{"formula": "Al2PAs", "sg": "R-3m", "xc": "DFT (LDA)", "V/N [Å3/atom]": 16.8}
{"formula": "AlB2N2P", "sg": "P3m1, no. 156", "case": "ε_biax = -1.5% in the (0001) plane", "xc": "PBE0", "computed bandgap energy [eV]": 1.20}
{"formula": "vacancy-ordered double perovskite Rb2SnCl6", "sg": "Fm-3m, no. 225", "xc": "DFT (r2SCAN)", "computed minimum direct band gap [eV]": 3.056, "lab value": "optical gap 4.42 eV (powder, diffuse reflectance)"}
{"formula": "spinel Mg2GeO4", "case": "ε_biax = +1.5% in the (001) plane", "xc": "HSE06@PBE", "computed bandgap energy [eV]": 4.98, "lab value": "Mg2GeO4 (spinel, Fd-3m): optical gap 5.1 eV (film, spectroscopic ellipsometry)"}